First-principles data

Calculations on HfSn2S6 (R-3) with MACE-MPA-0+D3(BJ) (machine-learned potential) yield a bulk elastic modulus of 45 GPa. With PBEsol, we obtain for ordered BeSiAs₀.₅P₁.₅ (C2, monoclinic) a bulk elastic modulus of 94 GPa. Calculations on Hf6Mo3TlIn2 (Cmmm) with PBEsol yield a bulk elastic modulus of 134 GPa. With PBEsol, we obtain for PtAl₄ (I4/mmm, tetragonal) a bulk elastic modulus of 111 GPa. With HSE06, we obtain for NbLiCu₄ (F4̄3m, cubic) a bulk elastic modulus of 119 GPa. Calculations on LiSnP (R3̄m, rhombohedral) with SevenNet-0 (machine-learned potential) yield a bulk elastic modulus of 42 GPa. Calculations on Cs₂AgRhCl₆ (Fm3̄m, cubic) with PET-MAD-S 1.6 (machine-learned potential) yield a bulk elastic modulus of 34 GPa. With r2SCAN, we obtain for GaTaSe4 (P2/c) a bulk elastic modulus of 37 GPa. Calculations on Sc3PtGa5 (P-62m) with PBEsol yield a bulk elastic modulus of 111 GPa. With PET-OMat-S (machine-learned potential), we obtain for ordered Ba₀.₅Sr₀.₅Fe₂PAs (Amm2, orthorhombic) a bulk elastic modulus of 75 GPa. Calculations on HfTi3P2 (I4mm) with HSE06 yield a bulk elastic modulus of 167 GPa. Calculations on LaAlB2O6 (R-3) with PBEsol yield a bulk elastic modulus of 160 GPa. Calculations on CdSiPBi (I212121) with LDA yield a bulk elastic modulus of 59 GPa. Calculations on Ti₂RhCuAl₂ (P6̄m2, hexagonal) with MACE-MPA-0 (machine-learned potential) yield a bulk elastic modulus of 140 GPa. With PET-OMat-S (machine-learned potential), we obtain for ordered Ta₁.₅Nb₀.₅VC₃ (P4mm, tetragonal) a bulk elastic modulus of 300 GPa. With PBEsol, we obtain for RbO₃Cl (P2₁/m, monoclinic) a bulk elastic modulus of 14 GPa. With PBEsol, we obtain for AgCuAl₂S₂Te₂ (C2, monoclinic) a bulk elastic modulus of 64 GPa. Calculations on CaCu₂In (P4/mmm, tetragonal) with PBEsol yield a bulk elastic modulus of 65 GPa. With PBEsol, we obtain for ordered Sn₀.₃₇₅Ge₀.₃₇₅Si₀.₂₅ (Pmm2, orthorhombic) a bulk elastic modulus of 58 GPa. With PET-MAD-S 1.6 (machine-learned potential), we obtain for PbHg₄Te₃Se₂ (C2/m, monoclinic) a bulk elastic modulus of 50 GPa. With PBEsol, we obtain for LiK₂BiBr₆ (R3, rhombohedral) a bulk elastic modulus of 17 GPa. Calculations on HfTiO4 (P21/m) with PBEsol yield a bulk elastic modulus of 163 GPa. Experimentally, HfTiO4 (columbite-type (alpha-PbO2), disordered cations, Pbcn) has a bulk modulus of 147 GPa (ceramic, 300 K, high-pressure x-ray diffraction). Calculations on BaHfN₂ (I4̄2d, tetragonal) with PBEsol yield a bulk elastic modulus of 90 GPa. Calculations on Y4N2S2Se (C2/m) with PET-OMat-S (machine-learned potential) yield a bulk elastic modulus of 75 GPa. With PBEsol, we obtain for AlRuPdIn (F-43m) a bulk elastic modulus of 179 GPa. With HSE06, we obtain for ordered Mg₀.₅Zn₀.₅IrGa (P3̄m1, trigonal) a bulk elastic modulus of 156 GPa. Calculations on ordered Ti₃RuZn₀.₅Cd₁.₅ (I4mm, tetragonal) with PBEsol yield a bulk elastic modulus of 136 GPa. With PBEsol, we obtain for Mg₅ZnTe₃Se₃ (R3, rhombohedral) a bulk elastic modulus of 43 GPa. Calculations on Ta₄HfNb₃C₄ (P1, triclinic) with PBEsol yield a bulk elastic modulus of 239 GPa. Calculations on ScW₅ (Cmmm, orthorhombic) with PET-MAD-S 1.6 (machine-learned potential) yield a bulk elastic modulus of 205 GPa. Calculations on ZrPdGe2 (P4/nmm) with HSE06 yield a bulk elastic modulus of 128 GPa. With HSE06, we obtain for ordered ScP₀.₂₅As₀.₂₅Sb₀.₅ (P2/m, monoclinic) a bulk elastic modulus of 83 GPa.